compound; symmetry; system; theory; remark; result; expt.
intermetallic CoSn; C2/m; -; DFT (r2SCAN); -; "lattice constant a 12.42 Å; lattice constant b 4.070 Å; lattice constant c 5.180 Å; density 9.164 g/cm³; mean distance to the nearest neighbour 2.544 Å; β of the conventional cell 100.5 °"; -
Al₂GeS; I4̄2d; at p = 4 GPa; DFT (r2SCAN); -; "lattice constant a 5.460 Å; lattice constant c 11.12 Å; density 3.179 g/cm³; mean distance to the nearest neighbour 2.378 Å"; -
NaTiS2; P-3m1; at 15 GPa; DFT (r2SCAN); -; "lattice constant a 3.330 Å; lattice constant c 6.438 Å; density 3.624 g/cm³; mean distance to the nearest neighbour 2.456 Å; shortest distance from Ti to its first shell of neighbours 2.401 Å; longest distance from Ti to its first shell of neighbours 2.401 Å"; -
CsCdCoH6; P312; at 3 GPa; hybrid DFT (HSE06); -; "lattice constant a 4.689 Å; lattice constant c 6.055 Å; density 4.470 g/cm³; mean distance to the nearest neighbour 1.717 Å; shortest distance from H to its first shell of neighbours 1.529 Å; longest distance from H to its first shell of neighbours 1.529 Å"; -
PtCs₂IClBr₂; Pm; -; hybrid DFT (HSE06); -; "lattice constant a 7.884 Å; lattice constant b 4.983 Å; lattice constant c 7.890 Å; density 4.217 g/cm³; mean distance to the nearest neighbour 2.769 Å; β of the conventional cell 95.76 °"; -
ordered La₂Zn₀.₅Cd₀.₅As₄; I4̄2m; -; DFT (r2SCAN); -; "lattice constant a 5.678 Å; lattice constant c 21.44 Å; density 6.404 g/cm³; mean distance to the nearest neighbour 2.780 Å; shortest distance from La to its first shell of neighbours 3.034 Å; longest distance from La to its first shell of neighbours 3.475 Å"; -
AgGaSe2; Fdd2; -; DFT (r2SCAN); -; "lattice constant a 8.499 Å; lattice constant b 8.500 Å; lattice constant c 11.01 Å; density 5.604 g/cm³; mean distance to the nearest neighbour 2.479 Å"; AgGaSe2 (I-42d): density 5.71 g/cm³ (single crystal)
intermetallic Ni₂Ag₄Cu₃Sn₃; P3m1; -; DFT (r2SCAN); -; "lattice constant a 4.445 Å; lattice constant c 11.20 Å; density 9.495 g/cm³; mean distance to the nearest neighbour 2.649 Å"; -
SnEu₂SeTe₂; Immm; -; DFT (PBEsol); -; "lattice constant a 4.376 Å; lattice constant b 6.303 Å; lattice constant c 13.37 Å; density 6.814 g/cm³; mean distance to the nearest neighbour 3.079 Å"; -
FeF3; Pm-3m; spins parallel; DFT (PBEsol); -; "lattice constant a 3.849 Å; density 3.285 g/cm³; mean distance to the nearest neighbour 1.925 Å"; FeF3 (hexagonal): density 3.52 g/cm³
C5H8N4O4; Cc; at 4 GPa; r²SCAN+D3(BJ); doubtful: two programs disagree under rVV10; lattice constant a 15.73 Å; C5H8N4O4 (Cc): a = 16.047, b = 5.028, c = 10.388 Å (single crystal, 100 K, single-crystal X-ray diffraction, on the paper's own axes)
GeF4; C2/c; +1% biaxial strain in the (010) plane; HSE06+D3; -; "lattice constant a 9.285 Å; lattice constant b 4.448 Å; lattice constant c 8.630 Å; density 3.108 g/cm³; mean distance to the nearest neighbour 1.690 Å; shortest distance from F to its first shell of neighbours 1.690 Å"; unstrained GeF4 (phase not stated): density 3.148 g/cm³ (78 K)
Zn₅MgS₃Te₃; P3m1; uniaxial strain ∥ [112̄0]: +1.5%; DFT (PBEsol); -; "lattice constant a 4.084 Å; lattice constant c 19.88 Å; density 4.753 g/cm³; mean distance to the nearest neighbour 2.453 Å; shortest distance from Zn to its first shell of neighbours 2.312 Å; longest distance from Zn to its first shell of neighbours 2.636 Å"; -
intermetallic Fe₃Ni; Immm; at p = 8 GPa; DFT (PBEsol); -; "lattice constant a 2.856 Å; lattice constant b 3.865 Å; lattice constant c 7.711 Å; density 8.827 g/cm³; mean distance to the nearest neighbour 2.381 Å; shortest distance from Fe to its first shell of neighbours 2.374 Å"; -
GeBi₂S₂Te₂; Pmm2; at p = 0.5 GPa; DFT (r2SCAN); -; "lattice constant a 5.849 Å; lattice constant b 6.043 Å; lattice constant c 12.08 Å; density 6.298 g/cm³; mean distance to the nearest neighbour 2.648 Å; shortest distance from S to its first shell of neighbours 2.264 Å"; -
ordered Zn₀.₆Cd₀.₄S₀.₄Te₀.₆; Cm; -; DFT (r2SCAN); -; "lattice constant a 22.06 Å; lattice constant b 4.235 Å; lattice constant c 6.010 Å; density 5.327 g/cm³; mean distance to the nearest neighbour 2.509 Å; β of the conventional cell 105.6 °"; -